DFT results

Formula, Space group, System, Theory, Remark, Result, observed
rock-salt GdN, -, -, PBE, -, formation energy -1.6 eV/atom, formation enthalpy = -331 kJ/mol (rock salt)
fluorite-type AuGa2, -, -, PBEsol, -, volume 19 Å³/atom, volume = 18.57 Å³/atom (diffraction)
R-phase BiFeO3, -, -, HSE06+D3, -, isotropic shear modulus 47.8 GPa; isotropic Young's modulus 126 GPa; isotropic Poisson's ratio 0.324; elastic constant C11 245 GPa; elastic constant C12 131 GPa; elastic constant C13 53.1 GPa, "C11 = 215 GPa (by acoustic pump-probe spectroscopy, on a single crystal)"
Cs2HgCl4, Pnma, -, r2SCAN, -, cohesive energy 2.66 eV per atom, -
TiOCl, Pmmn, -, PBE0, -, bulk modulus 20 GPa, "bulk modulus = 31 GPa (orthorhombic layered oxyhalide, ambient-pressure phase, 300 K, synchrotron x-ray powder diffraction)"
CsSnI3, Pnma, -, r2SCAN, it relaxed far from the starting structure, formation energy -1.1 eV/atom, -
C40 VSi2, P6422, using the r²SCAN-relaxed structure, RPA, -, formation energy -0.4 eV/atom, "formation enthalpy = -112.4 kJ/mol (powder, high-temperature calorimetry)"
Pb2MnO4, P-421c, -, PBEsol, -, lattice constant a 12.758 Å; lattice constant c 5.122 Å, "a = 12.773, c = 5.142 Å (diffraction)"
SmAlO3 perovskite, -, -, optB86b-vdW, -, elastic constant C33 382 GPa; elastic constant C44 141 GPa; elastic constant C66 143 GPa, -
ZrSe3, P21/m, on the r2SCAN+rVV10 structure, G₀W₀@HSE06, -, calculated least direct gap 1.69 eV, -
bunsenite (NiO), -, -, revPBE, without LO-TO splitting, highest zone-center phonon frequency 314 cm-1, "highest zone-centre phonon = 399 cm⁻¹ (at room temperature, by infrared reflectivity, on a single crystal)"
monoclinic CrCl3, -, at the r2SCAN+U+rVV10 geometry, "r²SCAN+U+rVV10 with independent particles and HSE06's gap, where absorption reaches 1 per μm", "by direct transitions alone, 0.13 eV above the indirect gap", calculated optical gap 3.99 eV, "optical gap = 3.1 eV (monoclinic layered, optical transmission)"
CdCl2-type CoCl2, R-3m, on the r2SCAN+U+rVV10 structure, "r²SCAN+U+rVV10 with independent particles and r²SCAN+U+rVV10's gap, at long wavelengths", -, refractive index 1.96; birefringence 0.0742, refractive index = 1.51 (at 630 nm)
hexagonal FeGe, -, -, revPBE, -, spin moment of Fe 1.58 μB, "ordered moment = 1.5 μB (B35-type hexagonal kagome (CoSn type), single crystal, for Fe, neutron scattering)"
Li2CdGeS4, Pmn21, on the r2SCAN structure, r²SCAN0, -, calculated band gap 4.4 eV, "band gap = 3.05 eV (powder, diffuse reflectance)"
NiCr2O4, Fd-3m, -, revPBE, -, formation energy -1.5 eV/atom, "formation enthalpy = -1375.7 kJ/mol (cubic, 298 K)"